TiRuFeGe (space group F-43m), +3% uniaxial strain along [001], other dimensions held
functional: HISS
calculated smallest direct gap: 1.958 eV
energy relative to the unstrained cell: 14.89 meV/atom
uniaxial stress, positive in tension: 12.11 GPa

beta-cristobalite silicon dioxide (space group I-42d), -0.8% biaxial strain in the (001) plane
functional: BEEF-vdW
calculated smallest direct gap: 5.808 eV
expt.: unstrained SiO2 (P42/mnm): optical gap = 8.75 eV (single crystal, 290 K, optical absorption threshold)

PtSe (space group P4_2/mmc), on the lattice of PtS
functional: PBEsol
calculated smallest direct gap: 0.717 eV

rutile GeO2 (space group P42/mnm)
functional: HSE06
calculated smallest direct gap: 3.736 eV
expt.: band gap = 4.6 eV (rutile, single crystal, spectroscopic ellipsometry)

Ga3AlB3N7 (space group R3m), at 12 GPa
functional: optB88-vdW
calculated smallest direct gap: 3.794 eV

CrVO4-type gallium orthophosphate (space group Cmcm)
functional: LC-ωPBE
calculated smallest direct gap: 11.49 eV
expt.: GaPO4 (P3121): band gap = 7.1 eV

K2NaH2F (space group Cm), +2.4% biaxial strain in the (001) plane, other dimensions held
functional: HSE06
calculated smallest direct gap: 4.460 eV

CaGe3S4 (space group Pm), +2.4% biaxial strain in the (010) plane, other dimensions held
functional: HSE06
calculated smallest direct gap: 1.222 eV

NaHgPS4 (space group I-4)
functional: LDA
calculated smallest direct gap: 2.759 eV

lutetium hafnate (space group C2/m)
functional: DD-r²SCANH
calculated smallest direct gap: 7.311 eV

ScCu3Al2O6 (space group P-3m1)
functional: rev-vdW-DF2
calculated smallest direct gap: 2.109 eV

CuAgZnSiSTe3 (space group P1), -0.8% biaxial strain in the (001) plane
functional: PBEsol0
remark: doubtful: the k-points may have missed a band edge, or a crossing of bands
calculated smallest direct gap: 1.745 eV

CaMgSe2 (space group R-3m), on the lattice of CaMgS2
functional: PBEsol
calculated smallest direct gap: 3.165 eV

ZnPb2Se3 (space group P-3m1)
functional: HISS+SOC
remark: doubtful: the gap is so narrow that the bands may be crossed or inverted
calculated smallest direct gap: 0.454 eV

Cs2KRbAu4Se4 (space group Imm2), -1% uniaxial strain along [100]
functional: HSE06
calculated smallest direct gap: 2.884 eV

Cs2HgGeSe4 (space group I-4)
functional: r2SCAN
calculated smallest direct gap: 1.428 eV

silver(I) carbonate (space group P2_1/m), -1.5% biaxial strain in the (010) plane
functional: PBEsol
calculated smallest direct gap: 1.121 eV

BaAgAsO4 (space group Cmcm)
functional: vdW-DF-cx
calculated smallest direct gap: 1.996 eV

MgGa4As4Se (space group R3m)
functional: GW (G0W0@r²SCAN)
calculated smallest direct gap: 1.347 eV

gamma-sodium metaaluminate
functional: PBEsol
calculated smallest direct gap: 3.633 eV

B5N3PAs (space group Imm2), +0.75% shear strain between [001] and [100]
functional: HSE06
calculated smallest direct gap: 1.197 eV
energy relative to the unstrained cell: 0.375 meV/atom
shear stress: 1.949 GPa

YCd2BiO6 (space group R3)
functional: evGW0@r²SCAN
calculated smallest direct gap: 2.942 eV

Na2CsNbO4 (space group I-42m), -3% biaxial strain in the (001) plane, other dimensions held
functional: r2SCAN
calculated smallest direct gap: 4.630 eV

SbTeS2 (space group P1), on the lattice of AsTeS2
functional: HISS
calculated smallest direct gap: 1.244 eV